Simulation summary

## PbZn3Se4 (R3m)
PET-MAD-S 1.6+D3(BJ) (machine-learned potential) results
volume: 25.5 Å³/atom

## Ca4La2AlInO2 (I4/mmm)
MACE-MPA-0 (machine-learned potential) results
lowest optical phonon at the zone centre (negative if imaginary): 49.43 cm⁻¹

## TaCo3 (Pmmn)
EAM (force field) results
volume: 12.3 Å³/atom
measured: TaCo3 (Pm-3m): volume 12.36 Å³/atom (diffraction)

## Rb4HCl2Br (P2/m), +1% uniaxial strain along [100], other dimensions held
PET-OMAD-S (machine-learned potential) results
energy relative to the unstrained cell: 0.244 meV/atom
uniaxial stress, positive in tension: 0.224 GPa